DFT results

Formula & Symmetry & Case & Theory & Result & experimental value \\
\hline
Cr$_3$Mo$_3$Si$_2$ & R$\bar{3}$, rhombohedral & under 2.5 GPa & SevenNet-0 (machine-learned potential) & average volume per atom 13 Å3/atom & - \\
In7GaSb5As3 & P3m1 & - & DFT (r2SCAN) & formation energy per atom -0.2 eV per atom & - \\
ordered Cd$_{0.25}$Zn$_{0.75}$O & R$\bar{3}$m, rhombohedral & - & hybrid DFT (HSE06) & calculated VBM–CBM gap 1.9 eV & Cd0.25Zn0.75O (alloy, P63mc): band gap = 2.46 eV (film, near-band-edge luminescence) \\
ordered Rb$_{1.5}$Na$_{0.5}$AuSb & Pm, monoclinic & in the unit cell of K$_3$NaAu$_2$Sb$_2$ & DFT (PBEsol) & calculated smallest direct gap 0.920 eV & - \\